Computed values

Q: What does DFT-LDA give for a neutral Te vacancy in Mo2S2SeTe (P3m1) (24-atom cell, from the pure elements) (remark: doubtful: it includes the strain energy of another functional's geometry)?
A: The defect formation energy is 2.0 eV.

Task: estimate the LAK result for a neutral Al vacancy (V(Al)) (site 1 of 2) in Sc5Al3N8 (Cmm2) (32-atom supercell) (remark: doubtful: the moment doesn't fit the electron count, so bands are partly filled on this k-mesh).
Answer: net μ_spin per cell 1.939 μ_B and max. atomic spin moment ms 0.225 μ_B

Q: What does LAK give for a (100)-oriented surface of Th2S3-type Ti2O3 (Pnma) (7.8 Å slab)?
A: The work function is 4.4 eV.
In the lab, Ti2O3 (R-3c) shows a work function of 3.9 eV (single crystal, (10-12) face, UHV cleaved).

Task: estimate the PET-OMAD-S (machine-learned potential) result for In2Al2AsSb3 (Pm).
Answer: volume per atom 30 Å³ per atom

Q: What does DFT-LDA give for a (110)-oriented surface of B20 NiSi (9.6 Å slab)?
A: The mean density of states in a window of roughly ±0.2 eV centred on EF is 0.434 states/eV per atom.

Task: estimate the DFT (PBE) result for a neutral Se vacancy (next to 3 Mo) in WMoSe2Te2 (P3m1) (24-atom cell).
Answer: calculated E_gap (HOMO-LUMO) 0.039 eV

Q: What does DFT (PBEsol) give for a (11-20)-oriented surface of Ga2Al2PAs3 (R3m) (9.8 Å slab) (remark: doubtful: it includes the strain energy of another functional's geometry)?
A: The surface energy per unit area is 0.8 J m-2.

Task: estimate the HSE06@PBE result for a freestanding sheet of Sn4SSe2Te (Pm) (1 monolayer) (remark: doubtful).
Answer: VBM depth below vacuum 4.6 eV

Task: estimate the SCAN result for a (100)-oriented surface of Si3Ge2Sn (Imm2) (hydrogen-terminated film, 4.1 Å thick).
Answer: conduction band minimum below the vacuum level 3.3 eV

Q: What does revPBE+D3(BJ) give for Sn2NBr (Pmn21)?
A: The hole effective mass mh* harmonically averaged over directions is 0.829 m_e.

Task: estimate the DFT (PBE) result for SnGe3O8 (C2/m).
Answer: electron effective mass 0.19 m_e

Task: estimate the HSE06 hybrid DFT result for a freestanding sheet of Mo4Se4TeS3 (remark: doubtful).
Answer: VBM depth below vacuum 5.7 eV

Q: What does r2SCAN meta-GGA give for a (0001)-oriented surface of Mn3Sn (P63/mmc) (8.5 Å slab)?
A: The magnetic moment is 2.4 Bohr magnetons per atom.

Task: estimate the DFT (PBE) result for a (11-20)-oriented surface of NiAs-type CrSb (6.0 Å slab).
Answer: work function 4.5 eV

Q: What does PBE+D3 give for a neutral Ge vacancy (V(Ge)) (next to 4 Sn) in SnGe (P21/m) (24-atom supercell)?
A: The mean density of states in a window of roughly ±0.4 eV centred on EF is 0.259 states/eV per atom.

Task: estimate the DFT (PBEsol) result for HfGeSi4N8 (P1).
Answer: electron effective mass 0.65 m_e

Task: estimate the PET-MAD-S 1.6 (machine-learned potential) result for RbKZn2F6 (Fm-3m).
Answer: isotropic aggregate VS 2.957 km/s and Debye temperature derived from elastic moduli 412.4 K

Task: estimate the HSE03 result for TiV3O8 (C2/m).
Answer: max. atomic spin moment ms 0.821 μ_B

Task: estimate the SCAN result for Mn replacing Si (Mn(Si)) in Ge7Si (P3m1) (substituted fraction x = 1/4) (remark: doubtful: the moment doesn't fit the electron count, so bands are partly filled on this k-mesh).
Answer: net μ_spin per cell 3.262 μ_B and max. atomic spin moment ms 3.620 μ_B

Q: What does GLLB-SC give for a freestanding sheet of beta-GaSe (2-layer-thick film)?
A: The calculated minimum direct band gap is 2.647 eV.
As measured, bulk GaSe (P63/mmc) has a smallest direct gap of 1.97 eV (powder, diffuse reflectance).

Q: What does PBE+D3 give for a freestanding sheet of GaTe?
A: The conduction band minimum below the vacuum level is 3.6 eV.

Task: estimate the DFT (PBEsol) result for TaWN2 (Pmm2).
Answer: unit-cell edge length a 2.863 angstrom, lattice constant b 2.888 angstrom and cell length c 4.998 angstrom

Q: What does HSE06 hybrid DFT give for a sheet of InGaSSe (R3m) (2 layers)?
A: The calculated minimum direct band gap is 2.059 eV.

Task: estimate the DFT (PBEsol) result for the (100) surface of PtPdGeSi (Pmn21) (3.6 Å film).
Answer: surface energy per unit area 1.2 J m-2